Computed values

SrRaSe2 in R-3m, #166
functional: DFT-PBEsol
shear modulus (VRH average): 23.62 GPa
E_Hill: 59.39 GPa
elastic constant C11: 68.78 GPa
elastic constant C12: 22.02 GPa
elastic constant C13: 30.01 GPa

MoWTi2Si4 in Pmm2
functional: DFT-PBEsol
lowest q = 0 optical phonon frequency ν_opt (minus sign if imaginary): 58.83 1/cm

V2WMoSi4 in Pmm2
functional: SOGGA
DOS near EF (about ±0.2 eV): 0.694 states/eV per atom

Mo2TiSi2C5 in P3m1, #156
functional: DFT (LDA)
DOS near EF (about ±0.2 eV): 0.353 states/eV per atom

InNiRhLi in F-43m, #216
functional: DFT-HSE06
lowest q = 0 optical phonon frequency ν_opt (minus sign if imaginary): 166.9 1/cm

KCs2OI in P4/mmm, #123
functional: DFT-PBEsol
atomic volume: 36.2 Å3/atom

α-silver gallium oxide
functional: DFT-r2SCAN
atomic volume: 12.0 Å3/atom
measured: AgGaO2 (Pna21): volume 13.59 Å³/atom (293 K, diffraction)

Ga6NbTi in P4/mmm, #123
functional: DFT-HSE06
calculated energy band gap: 0.00 eV

PtTe in R-3m, #166, under uniaxial strain of +1.2% in the [1-100] direction
functional: rVV10
DOS near EF (about ±0.2 eV): 0.515 states/eV per atom
mean carrier speed at the Fermi energy: 7.321 10⁵ m/s
energy relative to the unstrained structure: 0.858 meV per atom
stress along the uniaxial loading direction (positive for tension): 0.918 GPa

GaIn4Sb5 in Imm2, #44
functional: DFT-HSE06
calculated lowest direct band-gap energy E_dir: 0.284 eV
measured: Ga0.2In0.8Sb (alloy, F-43m): band gap 0.23 eV (polycrystal, 300 K, electrical and optical)

MnFeAl3 in Cmcm
functional: AM05
DOS near EF (about ±0.4 eV): 0.838 states/eV per atom
spin polarisation near the Fermi level: -60.55 %
maximum spin magnetic moment on a single atom: 1.309 Bohr magnetons

Cu2GeTe3 in Imm2
functional: WC
calculated energy band gap: 0.00 eV

ZnBe3S3Te in R3m, #160
functional: r2SCAN+rVV10
atomic volume: 17.5 Å3/atom

AgBa2As in Fm-3m, #225
functional: DFT-PBEsol
polycrystalline P-wave velocity: 3.291 km s⁻¹
vt (polycrystal): 1.911 km s⁻¹
ΘD (elastic): 200.9 K

Al3LiTi2 in Cmmm, #65
functional: TPSS
remark: doubtful: it includes the strain energy of another functional's geometry
formation energy: -0.30 eV/atom

Al6Ir2CoNbTi2 in Amm2, #38
functional: DFT (LDA)
DOS near EF (about ±0.4 eV): 0.520 states/eV per atom